## SO2 [Aea2], +2% uniaxial strain along [010], other dimensions held
GW (G0W0@r2SCAN) results
calculated Eg: 7.15 eV

## SiO2 [I41/amd], +0.5% uniaxial strain along [100]
DD-RSH-CAM results
calculated Eg: 11.81 eV
experimental value: unstrained SiO2 (quartz, P3121): band gap = 9.0 eV (approximate)

## In6GaSb7 [R3]
r²SCAN results
remark: doubtful: the gap is so narrow that the bands may be crossed or inverted
calculated Eg: 0.05 eV

## B6PAs3Sb2 [P3m1]
HSE results
calculated Eg: 1.01 eV

## Ti2Fe2Ir2SnAl [P-4m2], ε_[110] = -3%, uniaxial
GGA-PBEsol results
calculated Eg: 0.00 eV

## Zn2Ge3 [C2/m]
HSE results
calculated Eg: 0.00 eV

## SrCaSn2O6 [P4/mmm], lattice parameters set to BaCaSn2O6 values
DD-r2SCANH results
calculated Eg: 4.14 eV

## β-boron trioxide
HSE06@PBE results
calculated Eg: 10.59 eV
experimental value: B2O3 (α, hexagonal, P3121): band gap = 9.0 eV

## SrAg2GeS2Se2 [P1], -2% (010) biaxial strain
B3LYP results
calculated Eg: 1.56 eV

## zinc tin arsenide (ZnSnAs2) [Pmm2]
r2SCAN0 results
calculated Eg: 1.35 eV
experimental value: ZnSnAs2 (I-42d): band gap = 0.73 eV

## C4H8N2O3 [P21]
HSE06+D3 results
calculated Eg: 6.00 eV
experimental value: optical gap = 4.95 eV (powder, 300 K, optical absorption onset)

## MnNi6 [C2/m], on the lattice of MnFe6
HISS results
calculated Eg: 0.00 eV